Crystal	Space group	Case	experimental value	Method	Remark	Result
AgCu2SbO4	Amm2	-	-	r2SCAN+rVV10	-	magnetic moment per atom 0.0 μB/atom
Cd3RhO6	R-3	-	-	HSE06	-	calculated minimum direct band gap 0.49 eV
Zn3O2Te	I4/mmm	-	-	r2SCAN+rVV10	-	crystal density 6.86 g/cm^3; energy relative to competing phases 272 meV per atom; cohesive energy E_c 3.22 eV atom⁻¹
Re(NH3)2O(OH)2·2H2O	P-1	-	-	HSE06	-	calculated electronic band gap 0.7 eV
TbZrVO6	P-1	-	-	r2SCAN	4f levels left out	calculated electronic band gap 2.9 eV
Zr2WO7	C2/m	-	-	r2SCAN+rVV10	-	calculated minimum direct band gap 1.22 eV
ZnAl2S4 (zinc thioaluminate)	R3	-	ZnAl2S4 (Fd-3m): volume = 17.88 Å³/atom (diffraction)	r2SCAN	-	V/N 27 A^3/atom
CoRh3Bi8	P1	-	-	r2SCAN+rVV10	-	B_0 96 GPa
BaZnW2Te6	P1	-	-	the learned potential PET-MAD, at its own relaxed structure and not DFT's	-	volume after relaxation with a machine learning potential 31.17 A^3/atom; ML-potential energy of formation for structures optimised with the same potential -0.464 eV atom⁻¹; MLIP energy above competing phases (MLIP-relaxed structures) 165 meV per atom
CaSbF	Pmmn	spin polarization neglected	-	r2SCAN	-	V/N 22 A^3/atom
ordered Cs0.8Rb0.2Au	I4/m	-	-	r2SCAN	-	calculated electronic band gap 2.4 eV
V3O5	P-1	-	V3O5 (P2/c): ordered moment = 1.05 μB (for V, 1.5 K, neutron powder diffraction)	r2SCAN+U	-	max. atomic moment 1.53 μB; μ_0M 0.71 T; E(lowest non-FM order) − E(FM) 8 meV per magnetic atom
Sc2Be2C2S	R-3m	-	-	HSE06	-	calculated minimum direct band gap 2.19 eV
GeRuO3	P-3m1	-	-	r2SCAN	the magnetic order is undecided	magnetic moment per atom 0.1 μB/atom
KTiO2	P4_12_12	-	-	HSE06	-	calculated electronic band gap 1.6 eV
AuCrSnTe5	P2/m	-	-	r2SCAN+rVV10	-	max. atomic moment 3.16 μB; μ_0M 0.00 T; abs(P(E_F)) 0.00 %; E(lowest non-FM order) − E(FM) -36 meV per magnetic atom
ScRh2	Fd-3m	-	-	r2SCAN	-	modulus of elasticity in shear 81 GPa; elastic modulus 213 GPa
TiPd2Zn	Fm-3m	-	-	PBEsol	-	ΔE_f -0.6 eV atom⁻¹
V2MoSe6	P6_3/mmc	-	-	vdW-DF-cx	-	V/N 20 A^3/atom
Pd3Cu4Ag	Im-3m	-	-	r2SCAN	-	magnetic moment per atom 0.0 μB/atom
Ba2Zn2Be2Mn2As2Te5	I-4m2	-	-	r2SCAN+rVV10	-	magnetic moment per atom 0.0 μB/atom
(0001) Hf2SeBr2 surface	P6_3/mmc	-	-	r2SCAN+D4	-	surface energy 0.1 J/m2
Ni2Al2O5	P-3	-	-	r2SCAN+U	-	V/N 9 A^3/atom
AgNbO3 (silver niobate)	C2/c	-	-	r2SCAN	-	modulus of elasticity in shear 14 GPa; elastic modulus 37 GPa